First-principles data

Formula & Symmetry & Theory & Remark & Volume [Å³/atom] & measured \\
\hline
Ag$_6$BiAsO$_8$ & R3 & PBEsol & doubtful: it relaxed to a cell whose proportions differ from the given one's by over 8% & 14.1 & - \\
ordered Hf$_{0.25}$Zr$_{0.75}$WAg & I4mm & PET-OMat-S (machine-learned potential) & - & 18.4 & - \\
Pd3PtP2Te6 & P-3m1 & r2SCAN+D3(BJ)-ATM & - & 22.9 & - \\
thortveitite (scandium pyrosilicate) & - & HSE06 & - & 11.5 & volume 11.47 Å³/atom (diffraction) \\
ordered CdSnAs$_{1.5}$Sb$_{0.5}$ & P1 & PBEsol & - & 29.5 & - \\
SrSnTeO$_6$ & P312 & HSE06 & - & 14.6 & - \\
BaTaSbO$_6$ & P312 & MACE-MPA-0 (machine-learned potential) & - & 16.5 & - \\
La$_4$Y$_6$PdPt$_3$ & P1 & PBEsol & - & 27.1 & - \\
ordered AgSbSe$_{2.5}$S$_{0.5}$ & Cm & r2SCAN & - & 27.3 & - \\
YIrSi$_3$ & I4mm & PBEsol & - & 16.8 & - \\
SnCdSe$_2$ & P4/mmm & PBEsol & - & 24.2 & - \\
Sr4MoWO8 & Cmmm & MACE-MPA-0 (machine-learned potential) & - & 14.9 & - \\
Hf$_5$TaC$_6$ & C2/m & PET-OMAD-S (machine-learned potential) & - & 12.0 & - \\
In$_2$Al$_6$As$_6$BiSb & Cm & HSE06 & - & 26.0 & - \\
Zr$_2$Ti$_2$CN$_3$ & R3m & PBEsol & - & 10.8 & - \\
CrFeCo$_2$ & I$\bar{4}$m2 & MACE-MPA-0 (machine-learned potential) & - & 10.9 & - \\